Computed values

## BiTeCl, sheet, +1.6% uniaxial strain along a shortest lattice vector
PBE+D3 results
remark: doubtful
electron affinity (EA): 4.2 eV

## lutetium iron cobalt carbide (Lu2FeCoC2) (Pmmm), (100) in-plane biaxial strain of +2.4%
DFT (r2SCAN) results
degree of spin polarisation around E_F: -8.34 %
highest spin moment of any atom: 1.894 μB

## KSrHfBiO6 (F-43m), (111) in-plane biaxial strain of +1.5%
DFT-PBE results
mean atomic volume: 15 Å³ per atom

## beta-Hg2MoO4, +0.8% uniaxial deformation along [001]
DFT (LDA) results
hole effective mass (harmonic mean over directions): 0.792 m_0

## CsGe3P3 (Pmc21)
SevenNet-l3i5 (machine-learned potential) results
remark: doubtful: it relaxed to a cell whose proportions differ from the given one's by over 8%; without LO-TO splitting
ω_max(Γ): 315 cm⁻¹

## gold tin antimonide (AuSn2Sb2) (C2/c)
DFT (r2SCAN) results
remark: doubtful: it includes the strain energy of another functional's geometry
ΔH_f: 0.1 eV/atom

## ordered Hf0.5Zr0.5O2 (P-4m2), (001) in-plane biaxial strain of +0.8%
HSE06+D3(BJ) results
theoretical lowest direct band-gap energy E_dir: 5.961 eV

## ordered Sn0.75Si0.25 (P-4m2), +0.8% uniaxial deformation along [110]
MS2 results
mean atomic volume: 31 Å³ per atom

## ordered PdSn0.5Ge0.5 (Pmn2_1), -3% uniaxial deformation along [100]
revPBE results
N(E) within ~0.2 eV of E_F: 0.250 states/eV per atom

## calcium fluoride (CaF2) (P4_2/mnm), (001) in-plane biaxial strain of +1.2%
DFT (r2SCAN) results
theoretical band gap: 7.5 eV
observed: unstrained CaF2 (Fm-3m): band gap 12.0 eV

## FePtPdNi (Pmmm), at 4 GPa
WC results
N(E) within ~0.2 eV of E_F: 0.791 states/eV per atom
Fermi-surface average of v_F: 3.155 10⁵ m/s
degree of spin polarisation around E_F: -55.59 %
highest spin moment of any atom: 3.155 μB

## L12 Ni3Fe
DFT-PBEsol results
a-axis length: 3.487 Å
density ρ: 9.086 g cm⁻³
average distance from each atom to its closest neighbor: 2.465 Å
smallest first-neighbour distance of nickel: 2.465 Å
largest Ni–ligand distance in the first coordination shell: 2.465 Å
observed: a = 3.552 Å (ordered Cu3Au type)

## copper chromium sulfide (CuCrS2) (R3m), (0001) in-plane biaxial strain of +2%
LAK results
highest spin moment of any atom: 3.066 μB
observed: unstrained CuCrS2 (R3m): ordered moment 2.37 μB (for Cr, by neutron diffraction)

## Ir-Ni-Cu-Al compound IrNi2CuAl2 (P-4m2)
revPBE results
remark: doubtful
N(E) within ~0.2 eV of E_F: 0.722 states/eV per atom

## L10 NiCu
DFT-PBEsol results
a-axis length: 2.466 Å
c-axis lattice parameter: 3.550 Å
density ρ: 9.402 g cm⁻³
average distance from each atom to its closest neighbor: 2.466 Å

## MnP-type PdSi (Pnma), +2.4% biaxial strain in the (010) plane
DFT-PBE results
mean atomic volume: 15 Å³ per atom
observed: unstrained PdSi (Pnma): volume 14.65 Å³/atom (diffraction)

## cubic CsPbCl3
PET-OMat-S (machine-learned potential) results
mean atomic volume: 38 Å³ per atom
observed: volume 35.22 Å³/atom (diffraction)

## ordered Sn0.1Si0.4Ge0.5 (I-4m2), -1% uniaxial deformation along [110]
DFT-PBEsol results
mean transverse strain ε_trans: 0.289 %

## manganese iron germanide (Mn5FeGe2) (Amm2)
DFT-PBEsol results
N(E) within ~0.2 eV of E_F: 0.822 states/eV per atom
degree of spin polarisation around E_F: 23.02 %
highest spin moment of any atom: 1.610 μB

## hafnium zirconium nitride (Hf5ZrN6) (P-6m2), (11-20) in-plane biaxial strain of -3.6%
DFT-PBE results
a-axis length: 3.089 Å
c-axis lattice parameter: 15.77 Å
density ρ: 13.24 g cm⁻³
average distance from each atom to its closest neighbor: 2.192 Å
smallest first-neighbour distance of zirconium: 2.214 Å
largest Zr–ligand distance in the first coordination shell: 2.271 Å

## BeSiCO (Pmm2)
HSE06@PBE results
theoretical band gap: 1.7 eV

## Sn2CGe (P3m1)
rev-vdW-DF2 results
ΔH_f: 0.7 eV/atom

## ordered Hf0.5Zr0.5GeO4 (Amm2)
hybrid DFT (HSE06) results
theoretical band gap: 2.6 eV

## Ni-Cu-Ag compound NiCu2Ag (P4/mmm)
DFT (r2SCAN) results
mean atomic volume: 13 Å³ per atom